When ZrSnSSe₃ (space group No. 11) is calculated with rev-vdW-DF2 (remark: doubtful: the gap is so narrow that the bands may be inverted), the electron effective mass is 0.75 m₀. When Hf₂LaNaO₆ (space group No. 123) is calculated with PBEsol, the mean atomic volume is 13.6 A^3/atom. When Ga₆AsP₅ (space group No. 21) ([010] axis strained uniaxially by +1.6%) is calculated with PET-OMat-S (machine-learned potential), the mean atomic volume is 21.5 A^3/atom. When AgMn₂Hf₃ (space group No. 123) is calculated with PBEsol, the mean atomic volume is 16.6 A^3/atom. We ran LDA on Pt₇Fe₂ (space group No. 162) and found that its density of states within about 0.2 eV of the Fermi energy is 1.016 states/eV per atom, its spin polarization around the Fermi energy is -21.84 % and its maximum spin magnetic moment on a single atom is 3.023 Bohr magnetons. When La3Co2N6 (space group I4/mmm) is calculated with SOGGA, the magnetic moment is 0.20 μ_B/atom. As measured, unstrained SnZnP14 (Pnma) has a band gap of 1.6 eV. When SnZnP₁₄ (space group No. 62) ([010] axis strained uniaxially by -3%) is calculated with r²SCAN0, the theoretical Eg is 2.62 eV. When CuScTe2 (space group I-42d) is calculated with SevenNet-0 (machine-learned potential), the K0 is 47 GPa. When ordered NiCd₀.₅Zn₀.₅Se₂ (space group No. 121) is calculated with PBEsol, the density of states within about 0.2 eV of the Fermi energy is 0.695 states/eV per atom. We ran PBEsol on rhombohedral TaBiBa₂O₆ (under 6 GPa pressure) and found that its cell length a is 6.008 Å, its cell parameter along the c axis is 14.32 Å, its density is 8.466 g cm⁻³, its average distance from each atom to its closest neighbor is 2.141 Å, its shortest center-to-vertex distance in the Ba coordination polyhedron is 2.623 Å and its maximum first-shell Ba–neighbour separation r_max is 2.623 Å. When Ga₄Co₂Sc (space group No. 166) is calculated with MACE-MPA-0 (machine-learned potential), the Hill shear modulus is 49.76 GPa, the Young's modulus (Voigt–Reuss–Hill average) is 129.2 GPa, the C11 is 189.0 GPa, the C12 is 84.93 GPa, the C13 is 58.23 GPa and the C33 is 182.6 GPa. We ran LDA on CuPS₃ (space group No. 136) (under 1 GPa pressure) and found that its directionally averaged hole effective mass (harmonic mean) is 1.165 m₀.